First-principles data

crystal  space group  system  measured  method  remark  result
trigonal ordered HgS0.5Se0.5(11-20)  P3m1  6.5 Å thick  -  PBE  -  mean nearest-neighbor separation 2.557 Å; slab thickness between the outermost nuclei 4.737 Å; smallest interatomic separation 2.483 Å
rhombohedral yttrium cobalt oxide YCoO3  R-3c  -  -  LDA  doubtful: the gap is so narrow that the bands may be inverted  mh* (harmonic average over directions) 2.347 m_0
monoclinic ordered In0.5Ga0.5N(010)  Cm  6.7 Å thick  In0.5Ga0.5N (alloy, wurtzite, P63mc): band gap 1.75 eV (film, 295 K, optical absorption)  HSE06@PBE  -  calculated band gap Eg 1.81 eV
trigonal TiNb2CN2  P-3m1  -  -  MS2  -  density of electronic states g(E) within roughly 0.4 eV on either side of the Fermi level 0.420 states/eV per atom
tetragonal Cd3F2Cl4  I4/mmm  -  -  PBE  -  calculated band gap Eg 2.53 eV
monoclinic W2MoS4Se2  Cm  -  -  PBE+D3(BJ)  -  mean spacing of neighbouring layers 6.132 Å
trigonal ordered InSe0.75S0.25  P3m1  substitutional Zn impurity at the In site (Zn_In) (site 2 of 4), 1 out of 16  -  PET-OMat-S+D3(BJ) (machine-learned potential)  -  substitution energy E_sub 0.42 eV
L10 MnGa(110)  -  3.8 Å thick  -  PBE  -  density of electronic states g(E) within roughly 0.2 eV on either side of the Fermi level 1.043 states/eV per atom; degree of spin polarisation around EF -61.76 %; max. atomic spin moment ms 3.365 μ_B